| compound | symmetry | system | observed | functional | remark | result |
|---|---|---|---|---|---|---|
| trigonal YbMg2Bi2 | #164 | - | volume 29.57 Å³/atom (173 K, diffraction) | r2SCAN | - | atomic volume 29.7 Å3/atom |
| monoclinic Li5NbO5 | #12 | - | - | r2SCAN | - | compression modulus 108 GPa |
| VCoGe | F-43m | - | - | r2SCAN | - | hydrostatic piezoelectric coefficient dh 0.0 pC/N; max. piezoelectric shear coefficient d_shear 16.2 pC/N; maximum thickness-shear electromechanical coupling coefficient k² 7.0 % |
| cubic Ti6InBi | #200 | - | - | PBEsol | - | E_form -0.17 eV/atom |
| BaSrZn | P4/nmm | - | - | r2SCAN+rVV10 | - | magnetic moment per atom 0.00 Bohr magnetons per atom |
| monoclinic MgSnAsP | #9 | temperature: 300 | - | r2SCAN+rVV10 | - | lattice thermal conductivity along the most conductive direction at 300 K (BTE, r2SCAN) 14.74 W m-1 K-1; κL (avg., isotopically pure, 300 K, r2SCAN-BTE) 13.15 W m-1 K-1; 4-phonon to total scattering rate ratio for heat-carrying modes (phonon BTE, r2SCAN, 300 K) 9.2 %; thermal-conductivity-weighted median phonon mean free path at 300 K from r2SCAN BTE calculations 194.8 nm; lattice thermal conductivity κa at 300 K from r2SCAN BTE calculations 12.21 W m-1 K-1; phonon thermal conductivity along b at 300 K from r²SCAN Boltzmann transport calculations 11.42 W m-1 K-1 |
| tetragonal Li8Ag | #139 | - | - | r2SCAN | - | compression modulus 18 GPa |
| SrMnF6 | R-3 | - | - | r2SCAN+U | - | compression modulus 17 GPa |
| IrSbTe | P213 | - | - | Boltzmann equation in the hybrid HSE06 | - | off-diagonal fraction κOD/κL at 300 K from phonon Boltzmann transport at the HSE06 level 0.32 %; ratio of largest to smallest principal lattice thermal conductivity at 300 K from the phonon Boltzmann equation at the HSE06 level 1.00; smallest eigenvalue of κ_lat (HSE06, phonon BTE, T = 300 K) 22.44 W m-1 K-1; HSE06-BTE average phonon linewidth normalized by frequency at 300 K 0.15 %; Tr(κph)/3 at 300 K at the HSE06 level 22.44 W m-1 K-1 |
| orthorhombic Sc5PS4 | #71 | - | - | r2SCAN | - | compression modulus 105 GPa |
| monoclinic Cd3Se2S | #9 | - | - | PBEsol, with HSE06's band energies | - | momentum relaxation time τm for holes 23 fs; μp along the axis of maximum hole mobility, from full matrix elements 58 cm² V⁻¹ s⁻¹; magnitude of the Seebeck coefficient at a hole concentration of 10¹⁸ cm⁻³ in that model 480 uV/K; hole DOS effective mass from the HSE06 band structure 0.92 m₀; product of the electron mobility and the 3/2 power of the relative DOS effective mass 35 cm² V⁻¹ s⁻¹; hole mobility weighted by the density-of-states effective mass to the power 3/2 44 cm² V⁻¹ s⁻¹ |
| tetragonal In4As3Se | #121 | - | - | isotropic Eliashberg theory in r2SCAN | - | Tc (isotropic Migdal–Eliashberg) 0.0 K |
| sigma-phase Nb2Rh | - | - | - | r2SCAN, at 300 K with vibrations | - | r2SCAN volume at 300 K including vibrational effects 16.69 Å3/atom |
| trigonal YSc2N3 | #164 | - | - | HSE06 | - | calculated direct band gap 1.77 eV |
| orthorhombic In4Se3 | #58 | - | - | r2SCAN+rVV10 | - | mass per unit volume 5.96 g/cm³; energy relative to the most stable decomposition products 9 meV per atom; crystal binding energy relative to isolated atoms 3.22 eV/atom |
| orthorhombic NbIrSi | #62 | - | - | the Boltzmann equation for a metal (r2SCAN, scaled by Ziman's formula, with PBEsol's spin-orbit correction) | - | Ziman resistivity ρe-ph at T = 77 K (r²SCAN plus SOC correction, if any) 8.54 μΩ cm |
| Ag2MgSiTeS3 | Cm | - | - | r2SCAN | - | mass per unit volume 4.32 g/cm³; energy relative to the most stable decomposition products 127 meV per atom; crystal binding energy relative to isolated atoms 3.53 eV/atom |
| orthorhombic AgCdVO4(121) surface | #62 | - | - | r2SCAN+rVV10 | - | IP 6.42 eV |
| Sc3Se2S2 | C2/m | - | - | r2SCAN | - | atomic volume 21.3 Å3/atom |
| rhombohedral ScSbTe3 | #160 | - | - | r2SCAN, on the structure from r2SCAN+rVV10 | - | high-frequency dielectric constant calculated with r2SCAN 17.97 |
| cubic Zn3BeTe4 | #215 | - | - | r2SCAN+rVV10 | without LO-TO splitting | highest optical phonon frequency at Γ 417 cm⁻¹ |
| trigonal Fe2Co3Ge | #164 | - | - | r2SCAN+DMFT at 600 K with a fixed double counting | - | relative change in resistivity for a tenfold reduction in the assumed scattering rate 6 %; DMFT power factor in the paramagnetic state at 600 K 4.3 μW/(cm K²); κel (DMFT, PM phase, T = 600 K) 10.3 W m-1 K-1 |
| V10Ge3Si3 | Fmm2 | wavelength: 800, thickness: 10 | - | r2SCAN, for the best-conducting or the mean polarisation | above a zero of ε1 at 4.40 eV that is too damped to count | lowest plasmon energy for the most conductive or the average polarisation 20.59 eV |
| Zn2Si2SbP3 | C2 | - | - | r2SCAN's bands fitted to HSE06's (with spin-orbit coupling) | - | Eg of the adopted band structure in HSE06 with spin-orbit interaction 1.50 eV |
| tetragonal Ba2NbO4 | #139 | - | - | r2SCAN | - | maximum atomic magnetic moment μ_max 0.25 μ_B; magnetization 0.00 T; magnitude of the spin polarization at the Fermi level 0.00 %; min(E_non-FM) − EFM -10 meV per magnetic atom |
| hexagonal YHfN | #187 | - | - | r2SCAN | - | E_form -1.14 eV/atom |
| monoclinic TiSi2O6 | #15 | - | - | r2SCAN, from the elastic constants | - | vL (polycrystal) 8.13 km/s; shear-wave speed in the polycrystal 4.75 km/s; ΘD (elastic) 690 K |
| tetragonal AgGa2AsSe2 | #119 | - | - | MPB, on r2SCAN with the gap of HSE06 | - | shortest wavelength with anomalous dispersion in a waveguide 1885 nm |
| monoclinic GaAl2N3 | #8 | - | - | HSE06 | - | m*_DOS,h (HSE06) 2.63 m₀; valence-band Nv*K* at the HSE06 level 1.7; mh* in the lightest direction (HSE06) 1.31 m₀; HSE06 hole effective mass along the heaviest direction 3.05 m₀; smallest HSE06-calculated vertical energy distance from the hole band to the next band near the VB edge 0.01 eV; assured HSE06 complexity factor for holes 1.7 |
| SrZrGeO5 | C2/c | temperature: 300, mass of: Sr, mass: 22.0 | - | Boltzmann equation in r2SCAN, with Sr's mass set to 22 | - | average lattice thermal conductivity at 300 K (BTE, r2SCAN) with the atomic mass of one element changed 2.65 W m-1 K-1; r2SCAN Boltzmann-transport lattice thermal conductivity κl along the best-conducting direction at 300 K after mass substitution on one element 3.36 W m-1 K-1; lattice thermal conductivity along the least conductive direction at 300 K (BTE, r2SCAN, one element's atomic mass modified) 2.09 W m-1 K-1; ratio of maximum to minimum directional lattice thermal conductivity at 300 K from the Boltzmann transport equation with r2SCAN and an altered atomic mass for one element 1.61; isotopically pure average lattice thermal conductivity at 300 K (r2SCAN, BTE, one element's mass changed) 2.65 W m-1 K-1; mean relative phonon linewidth at 300 K (BTE, r2SCAN, one element's mass changed) 4.53 % |
| 2H-YCuO2 | P63/mmc | - | - | the Bethe-Salpeter equation for an X-ray absorption spectrum (on r2SCAN's bands) | - | Bethe–Salpeter O 1s photoabsorption cross section at the lowest-energy peak 1.91 Mb |
| CaNd3O4Se2Br | Amm2 | - | - | DD-r2SCANH | 4f levels left out | DD-r²SCANH Eg(min. direct) − Eg(fundamental) 0.00 eV |